DFT results

SnSiGe4N8 [Pm] | RPBE | direction-averaged optical dielectric constant: 5.158 | polarization-averaged long-wavelength refractive index: 2.271
defect chalcopyrite ZnGa2S4, Si replacing Ga (site 1 of 2), site fraction 1/10 | GGA-PBEsol | calculated gap between the highest occupied and lowest unoccupied levels: 0.000 eV
HfZr [P-6m2], (11-20) surface plane, 6.4 Å slab | r²SCAN+rVV10 (remark: doubtful) | DOS within ~0.2 eV of E_F: 0.902 states/eV per atom
rutile VO2 [P42/mnm], (100) surface, 4.5 Å film | GGA-PBEsol | work function: 5.39 eV; vs expt.: VO2 (P21/c): work function 4.81 eV
Ti3GeS4Se4, atomically thin sheet | LDA (remark: doubtful: it includes the strain energy of another functional's geometry) | ΔE_mix vs. isostructural 2D TiSSe and 2D GeSSe: 26.91 meV atom⁻¹
B20 PtAl [P213], neutral Al-on-Pt antisite, 32-atom cell | optB88-vdW | DOS within ~0.4 eV of E_F: 0.173 states/eV per atom
Mg2Cd2TeSe3 [C2] | GGA-PBEsol | density: 4.617 g/cm³ | mean NN distance: 2.613 angstrom | lattice parameter along the a axis: 13.69 angstrom | unit-cell parameter b: 6.120 angstrom | c-axis lattice parameter: 6.117 angstrom | lattice parameter β (conventional cell): 116.4 °
Ba2ZrTiO6 [P4mm], neutral O monovacancy (next to 2 Zr), calculated in a cell of 40 atoms | LDA (remark: doubtful: the moment doesn't fit the electron count, so bands are partly filled on this k-mesh) | cell spin magnetic moment: 0.680 μB | maximum local spin moment: 0.035 μB
YTaO4 [P21] | GGA-PBE | calculated largest E_g near the Fermi energy: 3.201 eV | calculated gap between the highest occupied and lowest unoccupied levels: 3.201 eV; vs expt.: YTaO4 (P2/c): band gap 5.1 eV (powder, absorption edge and luminescence excitation)
TaNb2VO8 [C222] | GGA-PBE | E_f: -2.54 eV per atom
orthorhombic-II ZrO2 | GGA-PBEsol | V/N: 9.9 Å^3/atom; vs expt.: ZrO2 (P21/c): volume 11.72 Å³/atom (diffraction)
rock-salt SrTe [Fm-3m] | GGA-PBEsol | calculated E_g: 1.57 eV; vs expt.: smallest direct gap 3.6 eV (optical spectroscopy)
FeCoPtNi [P4mm], (110) surface, 3.7 Å film | GGA-PBE | work function: 4.76 eV
In4AlGa3Sb8 [I-4m2] | PET-MAD-S 1.6+D3(BJ) (machine-learned potential) | polycrystalline P-wave velocity: 3.757 km/s | polycrystalline transverse sound velocity: 2.063 km/s | Debye characteristic temperature from elastic data: 217.0 K
BaPbS2O8 [Pmc21], neutral O monovacancy (site 6 of 6), pure-element reservoirs, 24-atom supercell | SCAN (remark: doubtful: it includes the strain energy of another functional's geometry) | formation energy E_f: 2.99 eV
Cd5Se4Te [I-4m2], (100) surface plane, 4.5 Å slab | TPSS (remark: doubtful: it includes the strain energy of another functional's geometry) | surface energy σ: 0.20 J m⁻²